Simulation summary

* β-LiPb (Pm-3m, #221): PBE+D3(BJ) electronic density of states near the Fermi level (within about 0.2 eV) 0.337 states/eV per atom, average Fermi velocity 14.11 10⁵ m/s, G_Hill 14.48 GPa, Hill-averaged Young's modulus 38.62 GPa, elastic stiffness constant C11 53.07 GPa, elastic stiffness constant C12 31.48 GPa
* Cr3Nb3Si2 (R32, #155): DFT-PBEsol electronic density of states near the Fermi level (within about 0.2 eV) 0.520 states/eV per atom
* TaSi4C5 (P3m1, #156): optB88-vdW electronic density of states near the Fermi level (within about 0.2 eV) 0.268 states/eV per atom
* fcc nickel, under biaxial strain of +0.75% in the (001) plane: DFT-PBEsol electronic density of states near the Fermi level (within about 0.2 eV) 1.715 states/eV per atom, average Fermi velocity 2.808 10⁵ m/s, spin polarization near E_F -79.51 %, largest on-site spin moment 0.718 μ_B; vs experiment: unstrained Ni (Fm-3m): ordered moment 0.62 μB (for Ni, neutron scattering)
* TaSi (Cmmm, #65): LAK electronic density of states near the Fermi level (within about 0.2 eV) 0.377 states/eV per atom, average Fermi velocity 8.873 10⁵ m/s
* NaCl-type lanthanum monotelluride: DFT-PBE electronic density of states near the Fermi level (within about 0.2 eV) 0.597 states/eV per atom, average Fermi velocity 8.048 10⁵ m/s, G_Hill 20.20 GPa, Hill-averaged Young's modulus 54.16 GPa, elastic stiffness constant C11 142.8 GPa, elastic stiffness constant C12 13.64 GPa
* CoIn2TiN4 (P-6m2, #187): DFT-PBEsol electronic density of states near the Fermi level (within about 0.2 eV) 0.317 states/eV per atom, spin polarization near E_F -57.54 %, largest on-site spin moment 1.788 μ_B
* TaWSe4, 2D sheet: RPBE electronic density of states near the Fermi level (within about 0.2 eV) 0.551 states/eV per atom
* LaZnSbS (P4/nmm, #129), under biaxial strain of -4.5% in the (100) plane: DFT-PBE (remark: doubtful) electronic density of states near the Fermi level (within about 0.2 eV) 0.112 states/eV per atom
* MoZrTaS6, sheet: WC electronic density of states near the Fermi level (within about 0.2 eV) 0.572 states/eV per atom, spin polarization near E_F 3.43 %, largest on-site spin moment 0.427 μ_B
* carborundum (P63/mmc, #194): DFT-PBE electronic density of states near the Fermi level (within about 0.2 eV) 0.120 states/eV per atom, relative energy vs. the P63mc polymorph 786.5 meV per atom
* RuNiGeSi (Pm), -2% biaxial strain in the (001) plane: DFT-PBE (remark: doubtful) electronic density of states near the Fermi level (within about 0.2 eV) 0.303 states/eV per atom
* Ge2Si (Fm-3m, #225): DFT-PBE electronic density of states near the Fermi level (within about 0.2 eV) 0.525 states/eV per atom, average Fermi velocity 11.11 10⁵ m/s, elastic stiffness constant C11 58.95 GPa, elastic stiffness constant C12 56.76 GPa, elastic stiffness constant C44 -3.80 GPa
* WRuO4 (Cmmm), -2% biaxial strain in the (010) plane: DFT-PBE electronic density of states near the Fermi level (within about 0.2 eV) 0.441 states/eV per atom, half-trace of the in-plane stress tensor (compression negative) -14.02 GPa
* TaRu (P4/mmm), at 3 GPa: DFT-PBEsol electronic density of states near the Fermi level (within about 0.2 eV) 0.951 states/eV per atom, average Fermi velocity 5.162 10⁵ m/s
* La2ScRuO6 (P4/mmm, #123), P = 6 GPa: DFT-PBE electronic density of states near the Fermi level (within about 0.2 eV) 0.307 states/eV per atom, spin polarization near E_F -28.40 %